DFT results

Calculations on rhombohedral Ca3SiO5 (R3m) (-2.4% biaxial strain in the (10-10) plane) with DD-RSH-CAM yield a computed direct band gap of 6.674 eV.
Calculations on RbICl$_{2}$ (P6$_{3}$/mmc) (at the lattice parameters of KICl$_{2}$) with DD-RSH-CAM yield a computed direct band gap of 5.458 eV.
In experiments on HfS3 (monoclinic ZrSe3-type, P21/m), the smallest direct gap is 2.3 eV (nanostructure, UV-vis-NIR absorption). With LDA (VWN), we obtain for HfS3 (P21/m) (+5.4% shear strain between [100] and [010]) a computed direct band gap of 0.726 eV.
With CAM-B3LYP+SOC, we obtain for Cd$_{2}$GeSe$_{4}$ (I$\bar{4}$2m) (+0.8% (001) biaxial strain) a computed direct band gap of 4.612 eV.
With r²SCAN, we obtain for Sn$_{3}$S$_{2}$Se$_{4}$ (Cm) (+0.5% (001) biaxial strain) a computed direct band gap of 1.083 eV.
With PBEsol, we obtain for Ga$_{2}$AlPAs$_{2}$ (Imm2) a computed direct band gap of 1.108 eV.
With HSE06, we obtain for CdHfO$_{3}$ (Cmcm) (at the lattice parameters of CaHfO$_{3}$) a computed direct band gap of 4.035 eV.
Calculations on AgCu$_{2}$PS$_{4}$ (Pmn2$_{1}$) (+0.8% (001) biaxial strain) with mBEEF yield a computed direct band gap of 1.812 eV.
Calculations on CaAuF$_{5}$ (P$\bar{1}$) ((001)-plane biaxial strain: +1%, cell clamped out of plane) with HSE06 yield a computed direct band gap of 4.567 eV.
Calculations on KSbSe$_{2}$ (C2/c) (at the lattice parameters of KSbS$_{2}$) with AM05 yield a computed direct band gap of 1.049 eV.
With HSE06, we obtain for GaAl2P2As (P3m1) (+0.75% biaxial strain in the (0001) plane) a computed direct band gap of 2.436 eV.
With r2SCANh, we obtain for ordered K$_{0.5}$Na$_{0.5}$CuSe (P$\bar{3}$m1) ((0001)-plane biaxial strain: -3%, cell clamped out of plane) a computed direct band gap of 1.310 eV.
With HSE06, we obtain for ordered Zr$_{0.5}$Ti$_{0.5}$SSe (P3m1) a computed direct band gap of 0.938 eV.
Calculations on Cd2SeTe (P3m1) with HSE06 yield a computed direct band gap of 0.992 eV.
Calculations on Ag$_{6}$TeO$_{6}$ (R$\bar{3}$) with WC (remark: doubtful: the gap is so narrow that the bands may be crossed or inverted) yield a computed direct band gap of 0.654 eV.
Calculations on K$_{2}$AcLuSe$_{4}$ (P2/m) with HSE06 yield a computed direct band gap of 3.006 eV.